Simulation summary

F substituting for O (next to 4 Be) in Be3ZnO4 (space group Amm2) (1 in 16) was studied in DFT (PBE), where its lattice constant a equals 2.789 Å, its lattice constant b equals 6.919 Å, its lattice constant c equals 7.394 Å, its mean distance from the doped site to its 4 nearest neighbours equals 2.092 Å and its change in volume per atom equals 3.196 %.

wurtzite cadmium(II) selenide (space group P6_3mc, no. 186) was studied in DFT (PBEsol), where its lattice constant a equals 4.307 Å, its lattice constant c equals 7.030 Å, its density equals 5.628 g/cm³, its mean distance to the nearest neighbour equals 2.636 Å and its shortest distance between two atoms equals 2.636 Å. In the lab, CdSe (P63mc) shows a = 6.05 Å and a density of 5.74 g/cm³ (300 K).

Within DFT (PBE), CaMg2S3O12 (space group P6_3/m, no. 176) is found to have a lattice constant a of 8.540 Å and a lattice constant c of 7.413 Å.

Within r²SCAN+D3(BJ), the Cl_{S} defect (next to 1 Mo and 2 Ti) in TiMo2TaS8 (space group Pmm2, no. 25) (sublattice concentration 1/32) is found to have a lattice constant a of 3.238 Å, a lattice constant b of 12.17 Å, a lattice constant c of 5.660 Å, a mean distance from the doped site to its 3 nearest neighbours of 2.501 Å and a change in volume per atom of 0.131 %.

SrZn2Sb2 (space group P-3m1, no. 164) was studied in DFT (PBEsol), where its lattice constant a equals 4.481 Å and its lattice constant c equals 7.609 Å. In the lab, SrZn2Sb2 (P-3m1) shows a = 4.5, c = 7.716 Å (polycrystal, powder X-ray diffraction).

InGa3O6 (space group Cm) was studied in DFT (PBE), where its lattice constant a equals 12.80 Å, its lattice constant b equals 3.177 Å and its lattice constant c equals 6.010 Å.

Within r2SCAN meta-GGA, TaWCN (space group Pmm2) is found to have a lattice constant a of 2.861 Å, a lattice constant b of 2.947 Å and a lattice constant c of 5.079 Å.

Mg substituting for Ga (site 1 of 2) in AlGaP2 (space group P-4m2) (1 in 6) was studied in DFT (PBE), where its lattice constant a equals 3.888 Å, its lattice constant c equals 16.80 Å, its mean distance from the doped site to its 4 nearest neighbours equals 2.511 Å and its change in volume per atom equals 1.468 %.